| formula | symmetry | system | theory | remark | result | measured |
|---|---|---|---|---|---|---|
| RuNiAl2 | P4/mmm | - | PET-OMat-S (machine-learned potential) | - | lowest optical phonon at the zone centre (negative if imaginary) 160.7 cm⁻¹ | - |
| YInGa2O6 | R3 | - | HSE06@PBE | - | computed band gap 3.98 eV | - |
| PdPtTe4 | P21/c | (001) facet, 13.3 Å film | r²SCAN+rVV10 | doubtful: it includes the strain energy of another functional's geometry | surface energy 0.43 J/m2 | - |
| Pb3GeTeSe3 | Cm | - | PBEsol0 | - | computed band gap 1.36 eV | - |
| GeSiC | Imm2 | (010) facet, 5.1 Å film | PBEsol | - | work function 5.07 eV | - |
| GdNaSSe | R3m | - | PBEsol | - | magnetic moment 1.75 μB/atom | - |
| Al2GaInN4 | Cm | - | r2SCAN | - | lattice constant a 11.89 Å; lattice constant b 3.220 Å; lattice constant c 11.23 Å | - |
| CuTiO2 | R-3m | (11-20) surface, 5.8 Å film | PBE | - | work function 3.32 eV | - |
| Zn2Cd2Te3Se | R3m | - | PBEsol | - | hole mass (harmonic mean over directions) 0.177 m_e | - |
| MoWS2Se2 | Pm | neutral missing S atom (v_{S}) (site 2 of 4), 24-atom cell, from the pure elements | rVV10 | - | formation energy 3.30 eV | - |
| boron arsenide (BAs) | P3m1 | 2D slab, 3 layers | rev-vdW-DF2 | - | electron effective mass 0.28 m_e | - |
| Al3Co3Ti2 | R3m | (11-20) facet, 4.1 Å film | PBEsol | - | magnetic moment 0.50 μB/atom | - |
| Ni3Fe2 | C2/m | - | r2SCAN | - | density of states within about 0.2 eV of the Fermi level 0.763 states/eV per atom; spin polarisation near the Fermi level -65.51 %; largest spin moment on one atom 2.846 μB | - |
| TaWO4 | P-421m | neutral missing W atom (v_{W}), 24-atom cell, from the pure elements | SCAN | doubtful: it includes the strain energy of another functional's geometry | formation energy -0.14 eV | - |
| SnInTa6 | Pm-3 | - | PBE | doubtful | density of states within about 0.4 eV of the Fermi level 1.105 states/eV per atom | - |
| Mn2HfTa3Sb2 | Pm | - | r2SCAN | doubtful: it includes the strain energy of another functional's geometry | energy of mixing from Ta3Mn3Sb2 and Ta3Hf3Sb2 in the Pmm2 structure -37.42 meV/atom | - |
| CuNaSe | P4/nmm | (100) facet, 8.1 Å film | SevenNet-l3i5 (machine-learned potential) | - | surface energy 0.29 J/m2 | - |
| Ir2B3 | C2/m | - | optB88-vdW | doubtful: it includes the strain energy of another functional's geometry | formation energy -0.11 eV/atom | - |
| Fe3CuCo4Mn4Ni4 | I4mm | - | PBEsol | - | density of states within about 0.4 eV of the Fermi level 0.791 states/eV per atom; spin polarisation near the Fermi level -22.79 %; largest spin moment on one atom 3.195 μB | - |
| Hf2SeTe3 | P3m1 | - | PBE+D3(BJ) | - | lattice constant a 3.792 Å; lattice constant c 13.42 Å | - |
| SRO (SrRuO3) | Imma | - | PBE | - | lattice constant a 5.573 Å; lattice constant b 7.885 Å; lattice constant c 5.667 Å | - |
| Ti3Se4 | P63/m | neutral missing Se atom (v_{Se}) (6-fold site), 28-atom cell, Ti-rich | LAK | doubtful: it includes the strain energy of another functional's geometry | formation energy 1.26 eV | - |
| Rh2YGe2 | I4/mmm | - | PET-OMat-S (machine-learned potential) | - | volume 17.8 Å³/atom | volume = 17.18 Å³/atom (diffraction) |
| monoclinic yttrium niobate | - | (110) facet, 9.6 Å film | PBE | - | electron affinity 1.94 eV | - |
| strontium (Sr) | - | (311)-cut slab, about 8 Å thick, with Pb for the outermost Sr | PBE | - | computed band gap 0.00 eV | - |
| BiSb3Se4Te2 | Pm | - | PBE+D3(BJ) | - | lattice constant a 7.168 Å; lattice constant b 4.128 Å; lattice constant c 9.876 Å; density 6.706 g/cm³; mean distance to the nearest neighbour 2.852 Å; β of the conventional cell 103.9 ° | - |
| B8 magnesium telluride | - | - | PET-OMat-S (machine-learned potential) | - | volume 26.7 Å³/atom | MgTe (P63mc): volume = 33.00 Å³/atom (diffraction) |
| Ga3As2P | I-4m2 | neutral As-on-P antisite (As_{P}), 30-atom cell | PBE | - | computed widest gap near the Fermi level 0.576 eV; computed gap between filled and empty levels 0.576 eV | - |
| ZrTiSiGe | P21/m | - | PBE | - | density of states within about 0.2 eV of the Fermi level 0.392 states/eV per atom | - |
| D023 zirconium trialuminide | I4/mmm | W substituting for Zr (W_{Zr}), 25% W | PBE | - | density of states within about 0.4 eV of the Fermi level 0.355 states/eV per atom | - |
| Nb2LiNaO6 | R3 | Zn substituting for Li (Zn_{Li}), 1 in 4 | PBEsol | doubtful | substitution energy 2.70 eV | - |
| Al3InCu2 | Fmm2 | - | PBE | - | lattice constant a 4.977 Å; lattice constant b 8.918 Å; lattice constant c 8.815 Å; density 5.480 g/cm³; mean distance to the nearest neighbour 2.594 Å; shortest distance between two atoms 2.489 Å | - |